Calculated properties

r2SCAN+U run on VP2O7 [Fdd2] finished: V/N = 12.8 Å3/atom; vs experiment: VP2O7 (P21): volume 12.38 Å³/atom (diffraction)